When NiW (Pmm2, No. 25) (-1% isotropic strain within the (001) plane) is calculated with DFT-PBEsol, the lattice constant a is 2.607 Å, the lattice constant b is 3.659 Å, the lattice constant c is 8.164 Å, the density is 15.51 g/cm³, the mean distance to the nearest neighbour is 2.547 Å and the shortest distance from Ni to its first shell of neighbours is 2.504 Å. When a two-dimensional crystal of P is calculated with HSE06@PBE, the ionization energy is 6.63 eV. When B1 PbSe is calculated with DFT (r2SCAN), the shear modulus (Hill average) is 29.55 GPa, the Young's modulus (Hill average) is 74.44 GPa, the elastic constant C11 is 128.2 GPa, the elastic constant C12 is 13.39 GPa and the elastic constant C44 is 18.30 GPa. Measurements on it find a shear modulus of 25.9 GPa (clausthalite), a Young's modulus of 65.2 GPa (rock salt, ultrasonic sound velocity), a C11 of 124 GPa (300 K), a C12 of 19 GPa (300 K) and a C44 of 15.9 GPa (rock salt, 298 K). We ran DFT-PBEsol on wurtzite CdS and found that its hole mass (harmonic mean over directions) is 0.319 m_e. Experiment gives CdS (P63mc) a hole mass of 0.8 m_e (wurtzite). When CNVW (Pmm2, No. 25) is calculated with DFT-PBE, the volume is 9.7 Å³/atom. When AuAg9In2 (Cmmm) (-1.2% biaxial strain in the (001) plane) is calculated with DFT-PBE, the lattice constant a is 5.870 Å, the lattice constant b is 17.62 Å, the lattice constant c is 4.276 Å, the density is 10.49 g/cm³, the mean distance to the nearest neighbour is 2.907 Å and the shortest distance from Au to its first shell of neighbours is 2.909 Å. We ran HSEsol on a two-dimensional crystal of MoSeTe (remark: doubtful) and found that its ionization energy is 5.22 eV. We ran MACE-MPA-0 (machine-learned potential) on BiSe4V (Cmmm, No. 65) and found that its lowest optical phonon at the zone centre (negative if imaginary) is -40.29 cm⁻¹. When K2TaNbO6 (R3m) (+4.5% biaxial strain in the (0001) plane) is calculated with PET-OMAD-S (machine-learned potential), the volume is 13.6 Å³/atom. We ran PET-OMat-S (machine-learned potential) on CuSbSe2 (R3m, No. 160) (remark: without LO-TO splitting) and found that its highest zone-center phonon frequency is 189 cm-1. As measured, CuSbSe2 (Pnma) has a highest zone-centre phonon of 223.1 cm⁻¹ (film, far-infrared FTIR). We ran DFT-PBE on RbLiTa2O6 (Amm2) (-3% biaxial strain in the (001) plane) and found that its longest distance from Li to its first shell of neighbours is 1.914 Å and its strain normal to the (001) plane is 2.779 %. We ran DFT (r2SCAN) on zincblende BeS (F-43m, No. 216) (uniaxial strain ε = -0.75% along [001]) and found that its volume is 14.4 Å³/atom. When TiCd2 (P63/mmc) is calculated with DFT-PBE, the formation energy is 0.17 eV/atom. We ran DFT-PBE on ordered W0.5Mo0.5Te2 (P21/m, No. 11) and found that its density of states within about 0.4 eV of the Fermi level is 0.326 states/eV per atom. When LaO6Pb2Ta (C2/m, No. 12) is calculated with MACE-MPA-0 (machine-learned potential), the volume is 15.8 Å³/atom. When rocksalt LaN (+1% isotropic strain within the (001) plane) is calculated with DFT-PBEsol, the volume is 18.3 Å³/atom. In experiments on unstrained LaN (Fm-3m), the volume is 18.62 Å³/atom (diffraction). When CdCu (Amm2, No. 38) is calculated with DFT (r2SCAN), the calculated band gap is 0.00 eV. We ran DFT-PBEsol on AlNi (P4/mmm, No. 123) (at the lattice parameters of TiAl) and found that its bulk modulus is 31 GPa. Measurements on unstrained AlNi (Pm-3m) find a bulk modulus of 158 GPa. When LaO6RbSrTe (F-43m, No. 216) (+1.6% isotropic strain within the (111) plane) is calculated with DFT-PBE (remark: doubtful: the cells may differ in a second way, such as a distortion that only some of them made, so their differences needn't come from the stated change), the lattice constant a is 8.667 Å, the density is 5.468 g/cm³, the mean distance to the nearest neighbour is 2.185 Å, the shortest distance from O to its first shell of neighbours is 1.955 Å, the longest distance from O to its first shell of neighbours is 1.974 Å and the strain normal to the (111) plane is -1.685 %. When Mg2Pb3As3 (P4mm) is calculated with DFT-PBE (remark: doubtful), the density of states within about 0.2 eV of the Fermi level is 0.464 states/eV per atom. We ran DFT (LDA) on ClFLi2 (P4/mmm, No. 123) and found that its formation energy is -2.39 eV/atom. When ordered Ba0.5Sr0.5TiO3 (Amm2, No. 38) (uniaxial strain ε = +0.75% along [001]) is calculated with DFT (LDA), the mean electron effective mass is 0.61 m_e. When a sheet of TaS2 is calculated with MACE-MPA-0 (machine-learned potential), the mean in-plane Young's modulus of the sheet is 86.97 N/m. When Hf3N8Si3 (P-6, No. 174) is calculated with HSEsol, the calculated smallest direct gap is 3.386 eV. When InAlN2 (Pmn21) (on the lattice of GaAlN2) is calculated with DFT-PBEsol, the mean distance to the nearest neighbour is 1.851 Å and the mean distance from the In site to its 4 nearest neighbours is 2.039 Å. We ran rev-vdW-DF2 on orthorhombic La2O7Ti2 (Cmc21, No. 36) (-2.25% isotropic strain within the (001) plane) and found that its calculated smallest direct gap is 3.149 eV. Measurements on unstrained La2O7Ti2 (layered perovskite, P21) find a band gap of 4.05 eV (powder, UV-Vis diffuse reflectance). When As2Te3 (C2/m, No. 12) is calculated with PBE+D3(BJ), the lowest optical phonon at the zone centre (negative if imaginary) is 47.37 cm⁻¹. We ran DFT-PBEsol on InAlPAs (Pmm2) (+3% shear strain between [100] and [001]) and found that its calculated band gap is 1.00 eV. We ran DFT (LDA) on HfNa2O4V (P4/mmm, No. 123) and found that its calculated band gap is 0.00 eV. When Al2Ba3Si2 (Immm, No. 71) (-3% isotropic strain within the (100) plane) is calculated with PET-OMAD-S (machine-learned potential), the energy relative to the unstrained cell is 13.11 meV/atom and the mean in-plane stress, positive in tension is -2.381 GPa. We ran DFT (LDA) on CHfN4Zr4 (R-3m, No. 166) (uniaxial strain ε = +3% along [0001]) and found that its mean transverse strain is -0.830 %. We ran DFT (r2SCAN) on Mo2W (P-3m1, No. 164) (remark: without LO-TO splitting) and found that its highest zone-center phonon frequency is 242 cm-1.